Calculated properties

formula & symmetry & system & functional & remark & top zone-centre optical mode [cm-1] & experiment \\
\hline
AlCoMn$_{2}$ & P4mm, no. 99 & - & DFT (PBEsol) & doubtful; without LO-TO splitting & 362 & - \\
TiPdCuAu & I-4m2 & - & r2SCAN meta-GGA & without LO-TO splitting & 229 & - \\
ZnNb$_{2}$Ta$_{3}$ & P4/mmm, no. 123 & - & DFT (PBEsol) & without LO-TO splitting & 216 & - \\
Ga$_{3}$CuAs$_{2}$Se$_{2}$ & P-4m2, no. 115 & - & r2SCAN meta-GGA & without LO-TO splitting & 279 & - \\
W3VGeSi7 & P4mm & - & PET-MAD-S 1.6 (machine-learned potential) & without LO-TO splitting & 450 & - \\
PdTe$_{2}$ & P-3m1, no. 164 & - & r2SCAN+rVV10 & without LO-TO splitting & 182 & - \\
Nb$_{5}$Ti & Cmmm, no. 65 & 7.5 GPa & MACE-MPA-0 (machine-learned potential) & without LO-TO splitting & 230 & - \\
KAsF6 & R-3 & on the lattice of KPF6 & r2SCAN meta-GGA & without LO-TO splitting & 685 & unstrained KAsF6 (R-3): highest zone-centre phonon = 703 cm⁻¹ (powder, infrared absorption) \\
zinc-blende CdTe & F-43m & +1.5% shear strain between [001] and [110] & DFT (PBEsol) & without LO-TO splitting & 141 & unstrained CdTe (F-43m): highest zone-centre phonon = 141 cm⁻¹ (Raman scattering) \\
Sn3Se4 & Pbam & - & PET-MAD-S 1.6 (machine-learned potential) & doubtful: it relaxed to a cell whose proportions differ from the given one's by over 8%; without LO-TO splitting & 210 & - \\
Rb$_{2}$CsI$_{3}$ & P-3m1, no. 164 & - & PET-MAD-S 1.6 (machine-learned potential) & without LO-TO splitting & 88 & - \\
ZnBeGe$_{2}$As$_{4}$ & I-4, no. 82 & - & r2SCAN meta-GGA & without LO-TO splitting & 508 & - \\